* Pr2ScRhO6 in P21/c: DFT (r2SCAN) mean atomic volume 12.7 Å3/atom
* lithium antimonate in C2/m, No. 12: DFT (r2SCAN) mean atomic volume 11.6 Å3/atom [lab value: LiSbO3 (Pnna): volume 10.78 Å³/atom (diffraction)]
* Na4Ti5O12 in P-3, No. 147: DFT (r2SCAN) ω_max(Γ) without LO-TO splitting 911 1/cm, Raman shift of the strongest line from 120 to 400 cm⁻¹ 305 1/cm, Raman scattering efficiency of the strongest peak in the 120–400 cm⁻¹ range 208.4 10⁻⁹ per cm and steradian, Raman efficiency summed over all non-longitudinal modes between 120 and 400 cm⁻¹ 999.1 10⁻⁹ per cm and steradian, integrated intensity of the strongest Raman peak between 120 and 400 cm⁻¹ relative to the whole spectrum 10 %
* Na3AgBr4 in Pm-3m, element: Ag: PBEsol, harmonic PBEsol frequency of the lowest zone-center optical mode (imaginary given as negative) 33 1/cm, PBEsol maximum zone-center phonon frequency without the nonanalytic term 167 1/cm, min ω_ph(q) over cell-doubling q (PBEsol, < 0 if imaginary) -40 1/cm, PBEsol minimum phonon frequency ω_min (negative if imaginary, otherwise set to 0) -40 1/cm, maximum lattice vibrational frequency at the PBEsol level 207 1/cm
* Mg3Al2O6 in C2/m, No. 12: DFT (r2SCAN) mean atomic volume 9.2 Å3/atom
* GeSiO3 in R-3: rev-vdW-DF2 heat of formation -2.19 eV/atom
* Ra2PbF6 in I4/mmm, No. 139: r2SCAN+rVV10 lowest optical phonon frequency at Γ -54 1/cm, highest zone-centre vibrational frequency including the LO shift 331 1/cm
* K2NbVO6 in Cm: DFT (r2SCAN) mean atomic volume 13.5 Å3/atom
* massicot (lead(II) oxide): r2SCAN+rVV10 heat of formation -1.27 eV/atom [lab value: formation enthalpy -215.33 kJ/mol (β, yellow, orthorhombic, 298.15 K)]
* (NO2)H4F5 in I-4, No. 82: the Bethe-Salpeter equation for an X-ray absorption spectrum (on r2SCAN's bands) X-ray absorption cross section at the first maximum of the nitrogen K edge from the Bethe–Salpeter equation 15.487 Mb
* ScC2O3 in P-1, No. 2: r2SCAN+rVV10 mass density 2.67 g/cm^3, energy of cohesion 6.58 eV/atom
* Sn3BrF5 in P21/c, No. 14: DFT (r2SCAN) theoretical Kane parameter E_p for the transition across the lowest direct bandgap 1.55 eV
* potassium tetrabromogallate in I41/a, No. 88: r2SCAN+rVV10 ω_max(Γ) without LO-TO splitting 272 1/cm, Raman shift of the strongest line from 120 to 400 cm⁻¹ 203 1/cm, Raman scattering efficiency of the strongest peak in the 120–400 cm⁻¹ range 262.1 10⁻⁹ per cm and steradian, Raman efficiency summed over all non-longitudinal modes between 120 and 400 cm⁻¹ 310.9 10⁻⁹ per cm and steradian, integrated intensity of the strongest Raman peak between 120 and 400 cm⁻¹ relative to the whole spectrum 43 %
* ZnSnSe2 in R3m, No. 160: r2SCAN+rVV10 magnetic moment per atom 0.00 μ_B/atom
* CsPt4P2 in Cmmm, No. 65: DFT (r2SCAN) mass density 11.14 g/cm^3, decomposition energy (negative if stable) 1 meV per atom, energy of cohesion 4.87 eV/atom, total density of states (TDOS) at E_F 0.27 per eV per atom
* Tc2BeB2 in P4/mbm, No. 127: a learned potential, which relaxed it where DFT didn't MLFF-relaxed volume 9.34 Å3/atom, MLIP formation energy of the MLIP-relaxed structure -0.502 eV/atom, energy above hull after MLIP-only relaxation -106 meV per atom